DFT results

Mn5Rh [P-62m, no. 189] by LDA -> electronic density of states near the Fermi level (within about 0.2 eV) 1.234 states/eV per atom
CaIn2PbIBr5 [P1, no. 1] by DD-r2SCANH -> calculated band-gap energy 4.5 eV
MnAu2Ga [Fm-3m], +2.4% uniaxial strain along [110], other dimensions held by MACE-MPA-0 (machine-learned potential) -> lowest ω_opt(Γ) (< 0 if imaginary) 65.98 cm-1
Mn3Ni [Pm-3m, no. 221] by RPA@PBEsol (remark: doubtful: it includes the strain energy of another functional's geometry) -> ΔHf 0.0 eV/atom
TiWAl [P63/mmc] by PBEsol -> electronic density of states near the Fermi level (within about 0.2 eV) 0.547 states/eV per atom, shear modulus (VRH average) 74.30 GPa, aggregate Young's modulus Y (VRH) 196.6 GPa, elastic stiffness c11 303.4 GPa, elastic stiffness c12 166.7 GPa, elastic stiffness c13 69.41 GPa
CsYIn2BrCl5 [P1, no. 1] by r2SCAN -> shear modulus (VRH average) 2.77 GPa, aggregate Young's modulus Y (VRH) 7.07 GPa, Γ-point frequency of the computational cell's topmost phonon branch 254.5 cm-1, ΔH_mix relative to CsYIn2Cl6 (R3) and CsYIn2Br6 (R3) -10.91 meV per atom, Poisson's ratio (Voigt–Reuss–Hill average) 0.278, longitudinal wave velocity of the polycrystalline aggregate 1.665 km s⁻¹
Cd2SnGeP4 [I-4, no. 82], +3.6% biaxial strain in (100), no Poisson relaxation by PBEsol -> calculated smallest direct gap 0.201 eV
ordered Sn0.25Ge0.125Si0.625 [P3m1, no. 156], (0001) biaxial strain, ε = +0.8% by PBEsol -> cell volume per atom 24 A^3/atom
Ag2PbGeCl6 [R3, no. 146] by r2SCAN -> calculated smallest direct gap 3.386 eV
ordered Sc0.5In0.5N [Pmmn, no. 59], at a pressure of 2 GPa by PBEsol -> cell volume per atom 12 A^3/atom
CaAg2SiS4 [I222] by PBEsol -> effective mass of electrons 0.27 m₀
Ba2ZrFeO6 [Fm-3m, no. 225] by PET-OMat-S (machine-learned potential) -> lowest ω_opt(Γ) (< 0 if imaginary) 114.8 cm-1
ScRh3B2 [P6/mmm, no. 191] by optB88-vdW -> cell volume per atom 13 A^3/atom
Ru2CuAl [P4/mmm, no. 123] by HSE06 (remark: doubtful: it includes the strain energy of another functional's geometry) -> ΔHf -0.2 eV/atom
ScInAl2N4 [Cm, no. 8] by PET-OMat-S (machine-learned potential) -> shear modulus (VRH average) 88.33 GPa, aggregate Young's modulus Y (VRH) 222.0 GPa, Poisson's ratio (Voigt–Reuss–Hill average) 0.257, longitudinal wave velocity of the polycrystalline aggregate 7.108 km s⁻¹, transverse sound velocity vt of the polycrystalline aggregate 4.066 km s⁻¹, ΘD (elastic) 614.6 K
NaCa4B3N6 [Im-3m] by rVV10 -> calculated band-gap energy 1.9 eV
L12 TiPd3 by optB86b-vdW -> electronic density of states near the Fermi level (within about 0.4 eV) 0.917 states/eV per atom
6H-SiC, (0001) biaxial strain, ε = +2.4% by PBEsol -> cell volume per atom 11 A^3/atom; vs observed: unstrained SiC (6-layer polytype, P63mc): volume 10.36 Å³/atom (diffraction)
Na2Al2Se3S [P1, no. 1] by MS2 (remark: doubtful) -> harmonic average of the effective mass of holes over crystal directions 1.724 m₀
BaSr2AlO [P4/mmm, no. 123] by revTPSS -> ΔHf -1.1 eV/atom
NaCaAsO4 [I-4, no. 82] by PBEsol -> lowest ω_opt(Γ) (< 0 if imaginary) 113.0 cm-1, average ε∞ 2.486, orientationally averaged refractive index in the long-wavelength limit 1.577, ne − no -0.004
CsPbO6I [P312], at 5 GPa by PBEsol -> ε(0) 8
HfPdCuGa [F-43m] by PBEsol -> electronic density of states near the Fermi level (within about 0.2 eV) 0.359 states/eV per atom, avg. Fermi velocity vF 5.158 10⁵ m/s, shear modulus (VRH average) 23.12 GPa, aggregate Young's modulus Y (VRH) 66.18 GPa, elastic stiffness c11 169.5 GPa, elastic stiffness c12 157.0 GPa
zinc-blende Si0.5Ge0.5, at a pressure of 3 GPa by WC -> cell volume per atom 21 A^3/atom
CdZnHg2STe3 [Amm2, no. 38] by PBEsol -> ΔHf -0.3 eV/atom
HfIn3N4 [Pm-3m] by MACE-MPA-0 (machine-learned potential) -> lowest ω_opt(Γ) (< 0 if imaginary) 65.51 cm-1
HfZrCdAg [P4mm, no. 99] by HSE06 (remark: doubtful: it includes the strain energy of another functional's geometry) -> ΔHf -0.1 eV/atom
Ta2TiMoP4 [Pmm2, no. 25] by r2SCAN -> ΔHf -1.0 eV/atom
Cu2ZnTiS4 [I-42m, no. 121] by N12 -> effective mass of electrons 1.18 m₀
Ge2O3 [P21/c, no. 14] by r2SCAN (remark: without LO-TO splitting) -> top zone-centre optical mode 697 cm-1
PdCuSc2 [Fm-3m, no. 225], at the lattice parameters of PdCuAl2 by r2SCAN -> electronic density of states near the Fermi level (within about 0.2 eV) 0.595 states/eV per atom, avg. Fermi velocity vF 5.581 10⁵ m/s
LaCuGa2Al [I-4m2, no. 119] by PET-OMat-S (machine-learned potential) -> bulk elastic modulus 79 GPa